DFT results

1. rutile O2V(100) slab, slab thickness = 9.1 Å: PBEsol work function 5.7 eV; vs experimental value: O2V (P21/c): work function 4.81 eV
2. ordered Ge0.5Si0.5O2(100) slab [Cmmm], slab thickness = 12.3 Å: PBEsol E_vac − E_VBM 8.1 eV
3. AlCuPt2 [Pmmm], v_Cu× center, 32-atom simulation cell, +1% equibiaxial strain parallel to (100), a {110} plane of the underlying tetragonal lattice: PBE electronic density of states near the Fermi level (within about 0.4 eV) 0.274 states/eV per atom
4. Ga5AlP5As [Pm]: LDA cell length a 6.665 Å, lattice parameter b 3.847 Å, lattice parameter c 9.414 Å
5. Ga2In2Se3Te [P3m1], In_Te× center, periodic cell with 32 atoms: PBE+D3(BJ) maximum local spin moment 0.038 μB
6. NbVC [P21/m]: PBEsol cell length a 4.750 Å, lattice parameter b 2.993 Å, lattice parameter c 5.194 Å, mass density 7.012 g cm⁻³, mean nearest-neighbour (NN) spacing 2.075 Å, interaxial angle β in the conventional cell 91.58 °
7. NNbTa [P31m], F_N center (site 2 of 2), 1 out of 9: PBEsol electronic density of states near the Fermi level (within about 0.4 eV) 0.474 states/eV per atom
8. BrKO3 [R3m]: PET-OMat-S (machine-learned potential) average volume per atom 19 Å3/atom; vs experimental value: volume 16.95 Å³/atom (diffraction)